Sc5In3 in Cmmm by PBEsol (remark: without LO-TO splitting) → highest zone-center phonon frequency 238 cm-1
GaSr2Zn in R3m by PET-OMat-S (machine-learned potential) (remark: without LO-TO splitting) → highest zone-center phonon frequency 171 cm-1
Y3PbB in Pm-3m by PET-OMat-S (machine-learned potential) (remark: without LO-TO splitting) → highest zone-center phonon frequency 394 cm-1
O4TiZr in I4_1md, pressure: 6 GPa by PBEsol (remark: without LO-TO splitting) → highest zone-center phonon frequency 819 cm-1; vs measured: O4TiZr (zirconium titanate, Zr/Ti disordered, Pbcn) at ambient pressure: highest zone-centre phonon = 790 cm⁻¹ (powder, Raman spectroscopy)
Co4TaW in P-3m1 by EAM (force field) (remark: without LO-TO splitting) → highest zone-center phonon frequency 414 cm-1
Al2As3B2N in Amm2 by PBEsol (remark: without LO-TO splitting) → highest zone-center phonon frequency 664 cm-1
CdPb3SSe3 in P4mm by PET-OMat-S (machine-learned potential) (remark: without LO-TO splitting) → highest zone-center phonon frequency 163 cm-1
BaO6PbTi2 in Pmm2 by r²SCAN (remark: without LO-TO splitting) → highest zone-center phonon frequency 781 cm-1
Cu4P3S4 in P-1 by PET-OMAD-S (machine-learned potential) (remark: without LO-TO splitting) → highest zone-center phonon frequency 519 cm-1
CoMoW in P3m1 by MACE-MPA-0 (machine-learned potential) (remark: without LO-TO splitting) → highest zone-center phonon frequency 203 cm-1
Au2Mo in Cmcm by EAM (force field) (remark: without LO-TO splitting) → highest zone-center phonon frequency 159 cm-1
Au4Al5 in P-1 by PBEsol (remark: without LO-TO splitting) → highest zone-center phonon frequency 354 cm-1
Au2SbSe in R-3m by PBEsol (remark: without LO-TO splitting) → highest zone-center phonon frequency 152 cm-1
O8PSbSc2 in Cmmm by PBEsol (remark: without LO-TO splitting) → highest zone-center phonon frequency 807 cm-1
MoS3SeW, 2D sheet, uniaxial strain of +1% in the sheet plane, transverse to the shortest primitive vector by PET-OMat-S (machine-learned potential) (remark: without LO-TO splitting) → highest zone-center phonon frequency 428 cm-1
AlNbO6Sr2 in P4/mmm by MACE-MPA-0 (machine-learned potential) (remark: without LO-TO splitting) → highest zone-center phonon frequency 695 cm-1
CrNi4Y in F-43m by PET-OMat-S (machine-learned potential) (remark: without LO-TO splitting) → highest zone-center phonon frequency 323 cm-1
AuCsHgTe2 in Cmme by MACE-MPA-0 (machine-learned potential) (remark: without LO-TO splitting) → highest zone-center phonon frequency 186 cm-1
CGa2Lu4 in I4/mmm by SevenNet-0 (machine-learned potential) (remark: without LO-TO splitting) → highest zone-center phonon frequency 429 cm-1
B2 WMo in Pm-3m, +1% biaxial strain in the (001) plane by SevenNet-0 (machine-learned potential) (remark: without LO-TO splitting) → highest zone-center phonon frequency 100 cm-1
NbMoCo6 in P4/mmm by MACE-MPA-0 (machine-learned potential) (remark: without LO-TO splitting) → highest zone-center phonon frequency 212 cm-1
FInO3Se in P-1 by SevenNet-l3i5+D3(BJ) (machine-learned potential) (remark: without LO-TO splitting) → highest zone-center phonon frequency 825 cm-1
Al3Rh4Sc in R-3m by MACE-MPA-0 (machine-learned potential) (remark: without LO-TO splitting) → highest zone-center phonon frequency 308 cm-1
V2Co in I4/mcm by HSE06 (remark: without LO-TO splitting) → highest zone-center phonon frequency 358 cm-1
O6SrWZr in P312 by PET-OMat-S (machine-learned potential) (remark: without LO-TO splitting) → highest zone-center phonon frequency 757 cm-1
C2Mo2Ta in R-3m by PBEsol (remark: without LO-TO splitting) → highest zone-center phonon frequency 689 cm-1
Y3In2N5 in Immm by PBEsol (remark: without LO-TO splitting) → highest zone-center phonon frequency 570 cm-1
Co2Sb2Zr in P-3m1 by MACE-MPA-0 (machine-learned potential) (remark: without LO-TO splitting) → highest zone-center phonon frequency 206 cm-1
Ag3Cu2Gd6Zn in I4mm by r²SCAN (remark: without LO-TO splitting) → highest zone-center phonon frequency 126 cm-1
CoMnY in Pmma by PET-OMat-S (machine-learned potential) (remark: without LO-TO splitting) → highest zone-center phonon frequency 342 cm-1
Ba2TiNbO6 in P4/mmm by MACE-MPA-0 (machine-learned potential) (remark: without LO-TO splitting) → highest zone-center phonon frequency 464 cm-1
Mg2Ge3 in Pnnm by PET-OMAD-S (machine-learned potential) (remark: without LO-TO splitting) → highest zone-center phonon frequency 262 cm-1